DFT results

tausonite (STO), +1% uniaxial strain along [111] by SevenNet-l3i5 (machine-learned potential) -> lowest zone-center optical phonon frequency (negative if imaginary) -141.1 cm⁻¹
Ta2Nb2AsP3 (space group Cm, monoclinic), -1.2% biaxial strain in the (010) plane by DFT (PBEsol) -> strain energy 4.993 meV per atom, avg. in-plane stress (+ = tension) -4.067 GPa
Ba2ZrTiO6 (space group P4/mmm, tetragonal), -1.6% uniaxial strain along [001] by DFT (PBE) -> strain energy 2.905 meV per atom, axial stress under uniaxial loading (tensile positive) -4.137 GPa
AlP (space group F-43m), on the lattice of AlAs by optB88-vdW -> νH 0.138, isotropic aggregate VP 7.232 km s⁻¹, transverse acoustic velocity vT in polycrystalline form 4.686 km s⁻¹, ΘD (elastic) 534.1 K; vs experiment: unstrained AlP (F-43m): Debye temperature = 687 K (300 K)
wurtzite GaN (space group P63mc), +2% uniaxial strain along [1-100] by DFT (PBE) -> static relative permittivity 11; vs experiment: unstrained GaN (wurtzite, P63mc): static permittivity = 8.9
SbGaAlP3 (space group Imm2, orthorhombic) by DFT (PBE) -> formation energy from the elements -0.1 eV/atom
SnGe4STe4 (space group R3m, rhombohedral) by DFT-LDA -> formation energy from the elements -0.2 eV/atom
ScAlN2 (space group Cm, monoclinic), +3% uniaxial strain along [001], other dimensions held by LAK (remark: doubtful) -> reciprocal of the direction-averaged inverse hole effective mass 2.516 m0
Ti2PtAu (space group P4/mmm, tetragonal), on the lattice of Ti2PtCu by DFT (PBE) (remark: doubtful) -> ⟨vF⟩ 3.155 10⁵ m/s
GeSi4C4Sn (space group P3m1, trigonal), -0.75% biaxial strain in the (0001) plane by rev-vdW-DF2 (remark: doubtful) -> density of states N(E) averaged over approximately EF ± 0.2 eV 0.186 states/eV per atom
InPbSi (space group P63/mmc, hexagonal), at 1 GPa by DFT-LDA -> density of states N(E) averaged over approximately EF ± 0.2 eV 0.394 states/eV per atom
TiFeO3 (space group R3c, rhombohedral) by DFT (PBE) (remark: not the ground state) -> volumetric mass density 4.797 g cm⁻³, avg. NN distance rNN 1.933 Å, unit-cell edge length a 5.106 Å, c-axis length 13.95 Å, ⟨dNN⟩ (Fe site, 6-fold coordination) 2.101 Å; vs experiment: density = 4.9 g/cm³ (wangdaodeite (LiNbO3 type)), a = 5.124, c = 13.747 Å (LiNbO3-type, hexagonal setting, synchrotron powder XRD)
TbCo9Si2 (space group I41/amd, tetragonal) by DFT (PBE) -> atomic volume 12 Å3/atom
MoSe3 (space group P21/m) by HSE06 hybrid DFT (remark: doubtful: the step to a band edge, which was taken from another method's bands, may not hold here) -> calculated band gap 0.5 eV
wurtzite gallium antimonide by PBEsol+D3(BJ) -> atomic volume 28 Å3/atom
TiSiC2 (space group P3m1, trigonal) by DFT (PBEsol) -> conduction-band effective mass 0.89 m0